Pb5SeTe4 (Fmmm), Ag substituting for Pb (next to 4 Se and 2 Te), 1 in 15 | PBE | lattice parameter along the a axis 6.428 Å | lattice parameter b 6.572 Å | lattice parameter c 32.35 Å | mean distance between the dopant and its 6 nearest neighbours 3.150 Å | relative change in mean atomic volume -0.536 %
orthorhombic Al3GaP3As (Pmm2), neutral vacancy on the Ga sublattice (V_Ga), 32-atom supercell | MS2 (remark: doubtful: the moment doesn't fit the electron count, so bands are partly filled on this k-mesh) | total spin magnetic moment of the cell 1.881 μB | maximum site-projected spin moment 0.222 μB
orthorhombic antimony sulphoiodide (SbSI) (Pnma) | r²SCAN+rVV10 (remark: doubtful: it includes the strain energy of another functional's geometry) | E_f -0.53 eV per atom; vs observed: SbSI (phase not stated): formation enthalpy -25.4 kcal/mol, or -0.367 eV/atom (vapour pressure measurement)
Zr3Al (P63/mmc) | PBEsol | electronic DOS in a window of about ±0.2 eV centered on the Fermi energy 0.810 states/eV per atom
zinc-blende BP (F-43m), (110) surface, 8.0 Å film | HSE06@PBE | calculated direct band gap 2.104 eV; vs observed: BP (F-43m): smallest direct gap 4.25 eV (film, photo- and electroreflectance)
WMoS4 (P-6m2), neutral Mo vacancy, 24-atom cell | vdW-DF2 (remark: doubtful: the moment doesn't fit the electron count, so bands are partly filled on this k-mesh) | total spin magnetic moment of the cell 1.842 μB | maximum site-projected spin moment 0.261 μB
hexagonal HgKAs (P6_3/mmc), neutral vacancy on the As sublattice (V_As), 24-atom supercell | mBJ (remark: doubtful: the moment doesn't fit the electron count, so bands are partly filled on this k-mesh) | total spin magnetic moment of the cell 0.778 μB | maximum site-projected spin moment 0.040 μB
2H-tantalum disulphide, 2D slab, 3 ML | WC | work function Φ 5.98 eV; vs observed: TaS2 (P63/mmc): work function 5.6 eV
monoclinic HgCd2MgSe4 (Cm), (010) surface, film thickness 4.3 Å | PBEsol | IP 5.80 eV
Li8PbO6 (R-3), neutral O vacancy, 30-atom cell, from the pure elements | LDA (remark: doubtful: it includes the strain energy of another functional's geometry) | E_f 3.76 eV
trigonal SnPb2Se3 (P-3m1), (11-20) surface, film thickness 8.5 Å | r²SCAN+rVV10 | surface formation energy 0.40 J m⁻²
triclinic Pd5PtGeSi2 (P1) | WC | electronic DOS in a window of about ±0.4 eV centered on the Fermi energy 0.233 states/eV per atom
orthorhombic indium(II) sulfide | PBEsol | lattice parameter along the a axis 4.368 Å | lattice parameter b 10.66 Å | lattice parameter c 3.942 Å | ρ 5.317 g/cm3 | mean nearest-neighbour (NN) spacing 2.514 Å | shortest interatomic contact 2.514 Å; vs observed: a = 4.443, b = 10.642, c = 3.94 Å (diffraction, on the paper's own axes), density 5.18 g/cm³
D019 Co3W, (0001) surface, film thickness 4.0 Å | PBE | work function Φ 4.69 eV
trigonal Co3Ti3Ge2Si (P3), neutral vacancy on the Ge sublattice (V_Ge) (next to 3 Co and 6 Ti), 27-atom supercell, referenced to the pure elements | r²SCAN+rVV10 | E_f 3.23 eV
tetragonal ZnYAsO (P4/nmm), (100) surface, film thickness 7.9 Å | PBE | IP 3.65 eV